crystal, space group, system, functional, remark, result, measured
tetragonal lithium tantalum vanadium oxide (Li2TaVO6), "P4/m, tetragonal", -, MS2, doubtful, electron effective mass m* 0.56 mₑ, -
orthorhombic In3P2As, "C222, orthorhombic", -, PET-OMat-S (machine-learned potential), -, E_form -0.23 eV atom⁻¹, -
fluorite-type CoSi2, -, -0.75% biaxial strain in the (110) plane, vdW-DF2, -, mean atomic volume 13.6 Å3/atom, unstrained CoSi2 (Fm-3m): volume 12.87 Å³/atom (diffraction)
monoclinic ordered W0.5Mo0.5O2, "Cm, monoclinic", -, r2SCAN meta-GGA, doubtful: it includes the strain energy of another functional's geometry, E_form -2.06 eV atom⁻¹, -
zinc-blende CdS, F-43m, at 4 GPa, DFT (PBEsol), doubtful, static dielectric constant κ 9.1, "CdS (P63mc) at ambient pressure: static permittivity 9.02 (300 K, for shear acoustic mode)"
trigonal lead calcium iodide (Pb2CaI6), "P3m1, trigonal", +0.75% biaxial strain in the (0001) plane, DFT-LDA, -, electron effective mass m* 0.31 mₑ, -
tetragonal Ga-Cu compound GaCu2, "I4/mmm, tetragonal", -, DFT (PBEsol), -, min. optical phonon freq. at Γ (imag. as negative) 167.8 1/cm, -
2H-CuInO2, P63/mmc, -, DFT (PBEsol), -, electron effective mass m* 0.49 mₑ, -
half-Heusler YPtBi, -, +0.8% uniaxial strain along [001], PW91, -, mean atomic volume 25.7 Å3/atom, -
MgZnO2, R3m, -, HSE06@PBE, -, calculated energy gap 3.34 eV, "MgZnO2 (alloy, P63mc): band gap 4.5 eV (film)"
hafnium titanium selenide (Hf2TiSe6), -, "2D slab, -1% uniaxial strain in its plane, at right angles to a shortest lattice vector", DFT (PBEsol), doubtful, mean density of states in a window of roughly ±0.2 eV centred on E_F 0.141 states/eV per atom, -
YLuTa2O8, P2, -, DFT (PBE), -, electron effective mass m* 1.78 mₑ, -
GeSe, -, "2D slab, +1.5% biaxial strain in its plane", DFT (PBEsol), -, E_vac − E_VBM 4.55 eV, -
brannerite-type ZnV2O6, "C2/m, monoclinic", -1.6% biaxial strain in the (001) plane, r2SCAN meta-GGA, -, strain energy 3.894 meV atom⁻¹; mean in-plane normal stress in the tension-positive convention -3.314 GPa, -
tetragonal ordered PbZr0.5Ti0.5O3, "P4mm, tetragonal", "-3% biaxial strain in the (001) plane, other dimensions held", HSE06 hybrid DFT, doubtful: it includes the strain energy of another functional's geometry, strain energy 13.22 meV atom⁻¹, -
trigonal ordered Ga0.5Al0.5N, "P3m1, trigonal", -, r2SCAN meta-GGA, -, E − E(C2/m) -194.8 meV atom⁻¹, -
monoclinic titanium hafnium niobium oxide (TiHf2NbO8), "P2, monoclinic", +1.5% uniaxial strain along [010], DFT (PBEsol), -, magnetic moment 0.06 μ_B/atom, -
orthorhombic InGaNAs, "I2_12_12_1, orthorhombic", -, DFT (PBE), -, crystal density 5.848 g/cm3; mean nearest-neighbor separation 2.210 Å; length of lattice vector a 5.374 Å; b-axis lattice constant 5.423 Å; unit-cell parameter c 10.66 Å; mean distance between the nitrogen site and the 4 closest atoms 2.187 Å, -
monoclinic Sn3Ge2Si, "Cm, monoclinic", -1.2% uniaxial strain along [100], PET-MAD-S 1.6 (machine-learned potential), -, mean atomic volume 28.1 Å3/atom, -
monoclinic ordered ZnS0.25Se0.25Te0.5, "Pm, monoclinic", at 1.5 GPa, DFT-LDA, -, calculated energy gap 0.65 eV, -
Pb5ZrMn4O15, Pmm2, -, r2SCAN meta-GGA, -, maximum local spin moment 2.940 μB, -
orthorhombic Ge2SiN4, "Imma, orthorhombic", -, DFT (PBE), -, mean atomic volume 9.6 Å3/atom, -
monoclinic GeSi2N4, "Cc, monoclinic", -1% biaxial strain in the (001) plane, DFT (PBEsol), doubtful, hole effective mass m_h* harmonically averaged over directions 1.314 mₑ; strain energy 3.769 meV atom⁻¹, -
HfZr2GeO8, Cm, -, SevenNet-0 (machine-learned potential), -, mean atomic volume 13.8 Å3/atom, -